Task: estimate the PET-MAD-S 1.6 (machine-learned potential) result for MgS2Zn (space group R3m, No. 160).
Answer: volume 21.1 Å³ per atom

Q: What does PBEsol give for AsLa2Te (space group P4/mmm, No. 123)?
A: The volume is 30.6 Å³ per atom.

Q: What does MACE-MPA-0 (machine-learned potential) give for Cu4As (space group I4/m)?
A: The volume is 12.9 Å³ per atom.

Q: What does PBEsol give for Al2Se4Zn (space group P-42m, No. 111)?
A: The volume is 23.3 Å³ per atom.
Measurements on Al2Se4Zn (I-4) find a volume of 23.58 Å³/atom (diffraction).

Q: What does PET-OMat-S (machine-learned potential) give for AlYZn2 (space group Amm2, No. 38)?
A: The volume is 18.8 Å³ per atom.

Task: estimate the AM05 result for InLaMgZn (space group F-43m, No. 216).
Answer: volume 23.8 Å³ per atom

Task: estimate the LDA result for InGa2AsSb2 (space group P3m1) (-2.4% biaxial strain in the (0001) plane).
Answer: volume 27.0 Å³ per atom

Task: estimate the PET-MAD-S 1.6 (machine-learned potential) result for Mg2C3 (space group C2/m).
Answer: volume 10.9 Å³ per atom

Task: estimate the r²SCAN result for Al5P2Sb3 (space group R3m, No. 160).
Answer: volume 25.7 Å³ per atom

Q: What does PBEsol give for AsCdGe2MgP3 (space group P1, No. 1) (+3% strain applied along the [010] axis)?
A: The volume is 22.8 Å³ per atom.

Task: estimate the r2SCAN+SOC result for ClHSTl2 (space group P4mm, No. 99).
Answer: volume 25.0 Å³ per atom

Q: What does PBEsol give for Na3TaSe4 (space group I-42m)?
A: The volume is 31.8 Å³ per atom.

Q: What does rev-vdW-DF2 give for AuSb (space group P2_1/m, No. 11)?
A: The volume is 22.6 Å³ per atom.

Q: What does PBEsol give for Au3V (space group Pm-3m, No. 221)?
A: The volume is 16.6 Å³ per atom.

Q: What does rSCAN give for BaCa2OSb2Sr (space group I4mm, No. 107) (-1.2% (001) biaxial strain)?
A: The volume is 28.9 Å³ per atom.

Task: estimate the PET-OMat-S (machine-learned potential) result for CdMgSe2 (space group P-4m2, No. 115).
Answer: volume 28.4 Å³ per atom

Q: What does r²SCAN give for CaO6Pd2Ra (space group P3m1, No. 156)?
A: The volume is 15.0 Å³ per atom.

Q: What does r2SCAN+SOC give for AuPdSi2Sr (space group I-4m2, No. 119)?
A: The volume is 19.0 Å³ per atom.

Task: estimate the MACE-MPA-0 (machine-learned potential) result for O9PbSn4 (space group C2, No. 5).
Answer: volume 16.1 Å³ per atom

Q: What does HSE06 give for BaScSiF (space group P4/nmm) (+0.75% biaxial strain in the (100) plane)?
A: The volume is 25.5 Å³ per atom.

Q: What does PBEsol give for FeMn5 (space group P-62m, No. 189)?
A: The volume is 10.2 Å³ per atom.

Task: estimate the LDA result for Au2STe2 (space group C2/m, No. 12) (remark: doubtful: it relaxed to a cell whose proportions differ from the given one's by over 8%).
Answer: volume 23.9 Å³ per atom

Q: What does PET-OMat-S (machine-learned potential) give for NbCoGa2 (space group P4/mmm)?
A: The volume is 14.3 Å³ per atom.

Q: What does PBEsol give for MgHg3Se4 (space group Pm-3m)?
A: The volume is 22.3 Å³ per atom.

Q: What does r2SCAN+rVV10+SOC give for Cs2F4Sr (space group I4/mmm, No. 139)?
A: The volume is 23.4 Å³ per atom.

Task: estimate the LDA result for Pt2RhSn (space group P4/mmm, No. 123).
Answer: volume 15.4 Å³ per atom

Q: What does MACE-MPA-0 (machine-learned potential) give for ZnTa2O6 (space group C2/m)?
A: The volume is 12.7 Å³ per atom.
As measured, ZnTa2O6 (Pbcn) has a volume of 11.32 Å³/atom (diffraction).

Q: What does r²SCAN give for NbCu2Pt (space group P4/mmm)?
A: The volume is 14.4 Å³ per atom.

Task: estimate the r2SCAN+SOC result for AgAuCu4 (space group F-43m, No. 216).
Answer: volume 13.5 Å³ per atom

Q: What does MACE-MPA-0 (machine-learned potential) give for Ag2HgSe4Si (space group Pmn2_1, No. 31)?
A: The volume is 26.9 Å³ per atom.

Q: What does PET-OMat-S (machine-learned potential) give for Co2PdPt5 (space group I4/mmm, No. 139)?
A: The volume is 14.6 Å³ per atom.

Q: What does PBEsol give for CdSeTe4Zn4 (space group R3m, No. 160)?
A: The volume is 27.9 Å³ per atom.